Simulation summary

C6H8N2S2 in P21/c (at 4.5 GPa) was studied in r²SCAN+D3(BJ), where its cell parameter a equals 3.545 Å, its length of lattice vector b equals 8.751 Å, its c equals 9.991 Å, its mass per unit volume equals 1.846 g/cm3 and its mean nearest-neighbour distance equals 1.212 Å. InAl2BN4 in Cm was studied in DFT-r2SCAN, where its cell parameter a equals 11.38 Å, its length of lattice vector b equals 3.126 Å, its c equals 5.336 Å, its mass per unit volume equals 4.650 g/cm3, its mean nearest-neighbour distance equals 1.766 Å and its lattice angle β of the conventional cell equals 117.6 degrees. Within HSE06+D3, HfSnPtSe6 in R3 is found to have a cell parameter a of 6.447 Å, a c of 18.89 Å, a mass per unit volume of 7.081 g/cm3, a mean nearest-neighbour distance of 2.554 Å, a shortest Pt–X distance (X in the first shell) of 2.517 Å and a maximum first-shell bond length around platinum of 2.518 Å. Within r²SCAN+rVV10, C14H24CoN2O15P4 in C2/c (remark: doubtful) is found to have a cell parameter a of 17.38 Å, a length of lattice vector b of 17.51 Å and a c of 7.358 Å. TiVCr2N4 in Pmmm was studied in DFT-r2SCAN, where its cell parameter a equals 2.961 Å, its length of lattice vector b equals 4.196 Å, its c equals 5.933 Å, its mass per unit volume equals 5.831 g/cm3 and its mean nearest-neighbour distance equals 2.091 Å. Within DFT-r2SCAN, Ag2FeCuP2O8 in P-4 (uniaxially strained by -1.5% along [001]) is found to have a cell parameter a of 5.551 Å, a c of 5.996 Å, a mass per unit volume of 4.719 g/cm3, a mean nearest-neighbour distance of 1.726 Å, a shortest Fe–X distance (X in the first shell) of 1.969 Å and a maximum first-shell bond length around iron of 1.969 Å. C6N12O16 in P21/c (at a pressure of 3 GPa) was studied in HSE06+D3, where its cell parameter a equals 9.215 Å, its length of lattice vector b equals 9.061 Å, its c equals 8.684 Å, its mass per unit volume equals 2.315 g/cm3, its mean nearest-neighbour distance equals 1.246 Å and its shortest N–X distance (X in the first shell) equals 1.199 Å. In the lab, C6N12O16 (P21/c) shows a = 9.667, b = 9.63, c = 9.056 Å (single crystal, 298 K, single-crystal X-ray diffraction, on the paper's own axes). Within DFT-r2SCAN, HfRh5 in Cmmm (at a pressure of 6 GPa) is found to have a cell parameter a of 3.837 Å, a length of lattice vector b of 11.65 Å, a c of 3.840 Å, a mass per unit volume of 13.41 g/cm3, a mean nearest-neighbour distance of 2.687 Å and a shortest Hf–X distance (X in the first shell) of 2.714 Å. Nb11Ru in Immm (uniaxially strained by -3% along [010]) was studied in DFT-r2SCAN, where its cell parameter a equals 4.709 Å, its length of lattice vector b equals 6.359 Å, its c equals 13.90 Å, its mass per unit volume equals 8.957 g/cm3, its mean nearest-neighbour distance equals 2.783 Å and its shortest Nb–X distance (X in the first shell) equals 2.762 Å. Within DFT-HSE06, KAlSeS in C2 is found to have a cell parameter a of 8.159 Å, a length of lattice vector b of 11.10 Å, a c of 5.954 Å, a mass per unit volume of 2.503 g/cm3 and a mean nearest-neighbour distance of 2.553 Å. Within DFT-r2SCAN, Pb2Ti4O9F2 in C2/m (-2% equibiaxial strain in (010)) is found to have a cell parameter a of 14.47 Å, a length of lattice vector b of 3.880 Å, a c of 10.06 Å, a mass per unit volume of 6.332 g/cm3, a mean nearest-neighbour distance of 1.978 Å and a shortest O–X distance (X in the first shell) of 1.766 Å. As measured, Pb2Ti4O9F2 (C2/m) has a = 14.63, b = 3.83 Å (powder, synchrotron X-ray Rietveld refinement, on the paper's own axes). Pt2ZnGe2 in P-3m1 (at a pressure of 8 GPa) was studied in DFT-r2SCAN, where its cell parameter a equals 4.246 Å, its c equals 5.109 Å, its mass per unit volume equals 12.50 g/cm3, its mean nearest-neighbour distance equals 2.504 Å, its shortest Pt–X distance (X in the first shell) equals 2.472 Å and its maximum first-shell bond length around platinum equals 2.637 Å. Within DFT-HSE06, AuInGeSe2S2 in C2 (-0.8% uniaxial strain along [100]) is found to have a cell parameter a of 7.834 Å, a length of lattice vector b of 10.95 Å, a c of 5.574 Å, a mass per unit volume of 5.828 g/cm3, a mean nearest-neighbour distance of 2.349 Å and a shortest Ge–X distance (X in the first shell) of 2.235 Å. La2CuAu3Sn4 in P-4m2 (+0.8% equibiaxial strain in (110)) was studied in DFT-r2SCAN, where its cell parameter a equals 4.593 Å, its c equals 11.40 Å, its mass per unit volume equals 9.719 g/cm3, its mean nearest-neighbour distance equals 2.855 Å, its shortest Sn–X distance (X in the first shell) equals 2.660 Å and its maximum first-shell bond length around tin equals 2.815 Å. Within DFT-r2SCAN, Hf4Fe3Pt in Pmmm (non-spin-polarized) is found to have a cell parameter a of 3.169 Å, a length of lattice vector b of 4.511 Å, a c of 8.925 Å, a mass per unit volume of 14.01 g/cm3 and a mean nearest-neighbour distance of 2.701 Å. CuGe2As3 in Cc was studied in DFT-r2SCAN, where its cell parameter a equals 6.845 Å, its length of lattice vector b equals 11.89 Å, its c equals 6.864 Å, its mass per unit volume equals 5.460 g/cm3, its mean nearest-neighbour distance equals 2.372 Å and its lattice angle β of the conventional cell equals 109.2 degrees.